Computed values

Within r2SCAN+rVV10, GaSn2Ge2 (space group I-4, No. 82) is found to have a net transport spin polarization along the majority-spin direction of 0.00 %, a root-mean-square Fermi speed ⟨v_F²⟩^(1/2) of 11.08 10⁵ m/s, a lowest intraband plasma frequency over all polarization directions of 7.35 eV, a ρλ product of 10.4 10⁻¹⁶ Ω m², a ρλ along the best axis of 9.1 10⁻¹⁶ Ω m² and a ρλ along the worst axis of 11.2 10⁻¹⁶ Ω m².
In2SiTe (space group I-42d, No. 122) (temperature: 300) was studied in Boltzmann equation in r2SCAN, where its mean κ_lat at T = 300 K obtained by solving the phonon Boltzmann equation with r2SCAN force constants equals 6.28 W m-1 K-1, its smallest principal value of the lattice thermal conductivity tensor at 300 K from the Boltzmann transport equation with r²SCAN equals 5.64 W m-1 K-1, its anisotropy factor κ_lat(max)/κ_lat(min) at T = 300 K from the BTE with the r2SCAN meta-GGA equals 1.17, its mean relative phonon linewidth at 300 K (BTE, r2SCAN) equals 0.70 % and its fractional contribution of intermode tunnelling to κ_ph at T = 300 K from the phonon Boltzmann equation in r2SCAN equals 1.00 %.
Within r2SCAN meta-GGA, Lu2IBr5 (space group F222, No. 22) is found to have an ion-clamped dielectric constant (r²SCAN) of 2.60.
Within an optimally tuned hybrid (PBE-based), Pd2I3Br (space group C222_1, No. 20) is found to have a tuned short-range Hartree–Fock exchange fraction of 37.0 % and a spread Ω of the Wannier function used in the optimal tuning of 2.37 Å².
Within r2SCAN meta-GGA, the (102) surface of In2GaAlP4 (space group I-42m) is found to have a γ_surf of 0.81 J/m^2.
AuHgCd2 (space group I4/mmm) was studied in r2SCAN, from the Fermi surface, where its ⟨ω_p⟩ equals 8.62 eV.
Within phonons alone in r2SCAN, at 300 K, Dy2Zn17 (space group R-3m, No. 166) is found to have a mean free path of conduction electrons at 300 K with the r2SCAN meta-GGA of 12.1 nm.
DyCu2In (space group Fm-3m, No. 225) (compare: mixture) was studied in DFT-LDA (remark: 4f levels left out), where its LDA equilibrium volume equals 16.67 Å3/atom and its E_form calculated within the LDA equals -0.369 eV atom⁻¹. Experimentally, it has a volume of 17.91 Å³/atom (diffraction).